orthorhombic Sn3VO8 in Immm, No. 71 by r²SCAN → maximum atom-resolved spin moment 1.012 μ_B
rhombohedral AuNiMn2Sb2 in R3m, No. 160, (11-20) face, 6.4 Å film by GGA-PBEsol (remark: doubtful: differences from other cells or methods may come from unequal k-meshes, smearings or other settings) → maximum atom-resolved spin moment 3.808 μ_B
orthorhombic MnSeO3 (manganese(II) selenite) in Pnma, No. 62, (100) face, 9.0 Å film by LDA (remark: not the ground state) → maximum atom-resolved spin moment 4.808 μ_B
YTaO4 in P21, F substituting for O (next to 2 Ta), 12.5% F by GGA-PBEsol (remark: doubtful) → maximum atom-resolved spin moment 0.451 μ_B
AuBe5-type Ni5Zr in F-43m, No. 216, Nb incorporated on the Zr sublattice, 1 in 4 by GGA-PBE → maximum atom-resolved spin moment 0.029 μ_B
hexagonal MnK6O4 in P63mc, No. 186 by GGA-PBEsol → maximum atom-resolved spin moment 3.552 μ_B
tetragonal SnVO4 in I41md, No. 109 by GGA-PBE → maximum atom-resolved spin moment 1.017 μ_B, VO2–SnO2 mixing energy (P42/mnm endmembers as reference) 69.12 meV atom⁻¹
orthorhombic chromium(III) vanadate in Cmcm, No. 63, (110) face, 13.8 Å film by GGA-PBEsol → maximum atom-resolved spin moment 2.107 μ_B
MnNbBr6 in P-31m by LDA → maximum atom-resolved spin moment 4.021 μ_B
Si5GeN8 in Pm, neutral Si vacancy (site 2 of 5), 28-atom cell by r²SCAN (remark: doubtful) → maximum atom-resolved spin moment 0.705 μ_B
hexagonal FeNi in P-6m2, No. 187, (11-20) face, 7.4 Å film by r²SCAN → maximum atom-resolved spin moment 3.125 μ_B
CrF3 in R-3c by r²SCAN → maximum atom-resolved spin moment 2.860 μ_B [experimental value: ordered moment = 3 μB (rhombohedral VF3 type, for Cr, neutron diffraction)]
rhombohedral GaTiO3 in R3c, No. 161 by HSE → maximum atom-resolved spin moment 0.705 μ_B
cubic Pb2NiWO6 (lead nickel tungstate) in Fm-3m, No. 225 by HSE → maximum atom-resolved spin moment 1.744 μ_B
H4MnO2Br2 in C2/m by LDA (remark: not the ground state) → maximum atom-resolved spin moment 4.787 μ_B
GaInTe2, Pb incorporated on the Ga sublattice in a sheet, 1 in 9 by HSE06@PBE → maximum atom-resolved spin moment 0.086 μ_B
tolbachite (copper dichloride), free-standing 2D crystal, 1 layer by PBEsol+D3 → maximum atom-resolved spin moment 0.487 μ_B
rhombohedral Al2BiYO6 in R32, No. 155, Ti incorporated on the Y sublattice, 1 in 4 by GGA-PBE → maximum atom-resolved spin moment 0.907 μ_B
zinc metagermanate ilmenite, neutral Zn-on-Ge antisite defect, 40-atom cell by GGA-PBE → maximum atom-resolved spin moment 0.194 μ_B
CoC2N2S2 in C2/m, sheet, 1 layer by rVV10 → maximum atom-resolved spin moment 0.752 μ_B
monoclinic MnWO4 (manganese tungsten oxide) in P2/c, No. 13, (001) face, 7.5 Å film by PW91 → maximum atom-resolved spin moment 4.291 μ_B
CrI2Cl, sheet by GGA-PBE → maximum atom-resolved spin moment 2.976 μ_B
orthorhombic ScHO2 in Cmc21, No. 36, N incorporated on the O sublattice (3-fold site), 6.25% N by LDA (remark: doubtful: the cells may differ in a second way, such as a distortion that only some of them made, so their differences needn't come from the stated change) → maximum atom-resolved spin moment 0.558 μ_B
InAlSb2 in R3m, neutral Sb vacancy (next to 3 Al and 1 In), 28-atom cell by HSE → maximum atom-resolved spin moment 0.067 μ_B
HfZrSe4 in P-3m1, neutral Zr vacancy, 36-atom cell by LDA → maximum atom-resolved spin moment 0.001 μ_B
monoclinic Ga4InP5 in Cm, No. 8, neutral Ga-site vacancy (site 3 of 4), 30-atom cell by GGA-PBEsol → maximum atom-resolved spin moment 0.120 μ_B
tetragonal NiCoFe2 in P4/mmm, No. 123, (110) face, 4.1 Å film by BLYP → maximum atom-resolved spin moment 2.873 μ_B
ilmenite-type manganese metatitanate by r²SCAN → maximum atom-resolved spin moment 4.436 μ_B [experimental value: ordered moment = 4.6 μB (for Mn, neutron diffraction)]
tetragonal IrNa4O4 in I4/m, No. 87, (001) face, 4.8 Å film by r²SCAN (remark: doubtful) → maximum atom-resolved spin moment 1.730 μ_B
antifluorite dipotassium hexachlororhenate by RPBE (remark: not the ground state) → maximum atom-resolved spin moment 2.220 μ_B [experimental value: ordered moment = 2.7 μB (for Re, neutron diffraction)]
hexagonal SnMn3 in P63/mmc, No. 194 by GGA-PBEsol → maximum atom-resolved spin moment 1.733 μ_B [experimental value: ordered moment = 3 μB (hexagonal, AB-stacked breathing kagome, for Mn, neutron diffraction)]
triclinic LiHFePO5 in P-1, No. 2 by r²SCAN (remark: not the ground state) → maximum atom-resolved spin moment 4.229 μ_B